According to SevenNet-l3i5 (machine-learned potential), MgZnSeTe (space group R3m) has a C44 of 15.10 GPa, a ν_VRH of 0.323, a longitudinal wave velocity of the polycrystalline aggregate of 3.965 km s⁻¹, a transverse sound velocity vt of the polycrystalline aggregate of 2.027 km s⁻¹ and a θD from elastic constants of 221.3 K.

At the mBEEF level, trigonal Ag2SrTe2 (space group P-3m1, no. 164) shows a CBM effective mass of 0.14 m_0.

According to PET-OMAD-S+D3(BJ) (machine-learned potential), triclinic SnZnCu2S3Se (space group P1, no. 1) (remark: without LO-TO splitting) has a highest-frequency Γ mode without LO–TO splitting of 342 cm^-1.

According to PBEsol, α-beryllia (under 4 GPa) has an atomic volume of 6.8 A^3/atom. Measurements on BeO (P63mc) at ambient pressure find a volume of 6.90 Å³/atom (diffraction).

At the r2SCANh level, Cd5S2Se3 (space group R3m) (+0.5% biaxial strain in the (0001) plane) shows a calculated Eg (direct) of 1.601 eV.

According to r²SCAN, cubic Cs2RbP (space group Fm-3m, no. 225) has an atomic volume of 39.9 A^3/atom.

According to HSE06, trigonal Zn2Pt2LaSr (space group P-3m1, no. 164) (remark: doubtful) has an average DOS within approximately ±0.2 eV of the Fermi level of 0.575 states/eV per atom.

At the revTPSS level, monoclinic Ga2TeSSe (space group Cc, no. 9) (remark: doubtful: it includes the strain energy of another functional's geometry) shows a formation energy referenced to the I41md phases of Ga2S2Se and Ga2Te2Se of -3.644 meV per atom.

At the PBEsol level, Ti6Si2As (space group P-62m) shows a lowest ω_opt(Γ) (< 0 if imaginary) of 135.3 cm^-1, a basal-plane ρe-ph at 300 K of 60.48 uOhm cm, an e-ph resistivity at 300 K (I ∥ c) of 14.96 uOhm cm, an electron-phonon coupling constant λ of 0.137 and an electron mean free path (EMFP) at 300 K of 10.05 nm.

According to r²SCAN, tetragonal lead bismuth oxybromide (space group I4mm, no. 107) has a unit-cell parameter a of 3.976 Å, a unit cell dimension c of 13.13 Å, a volumetric mass density of 8.452 g/cm^3 and an average nearest-neighbour interatomic distance of 2.529 Å.

According to PET-OMAD-S (machine-learned potential), trigonal Cd2MgO3 (space group P-3m1, no. 164) (remark: without LO-TO splitting) has a highest-frequency Γ mode without LO–TO splitting of 490 cm^-1.

At the MVS level, black orthorhombic caesium lead iodide (-2.4% strain applied along the [100] axis) shows a calculated electronic band gap of 3.20 eV.

At the mTASK level, Lu2AlGaN4 (space group C2/m) (on the lattice of Sc2AlGaN4) shows a calculated Eg (direct) of 2.428 eV.

At the optPBE-vdW level, monoclinic PdGeS4 (space group P2/m, no. 10) shows a lowest ω_opt(Γ) (< 0 if imaginary) of 121.8 cm^-1.

According to PBEsol, rhombohedral Pb7S5Se2 (space group R3m, no. 160) has a lowest ω_opt(Γ) (< 0 if imaginary) of 22.85 cm^-1, an orientationally averaged electronic relative permittivity εr,∞ of 10.78 and a mean long-wavelength refractive index of 3.283.

According to SCAN+rVV10, monoclinic MoZnS4 (space group P2/c, no. 13) (remark: doubtful: the cell isn't fully relaxed) has a calculated electronic band gap of 0.00 eV.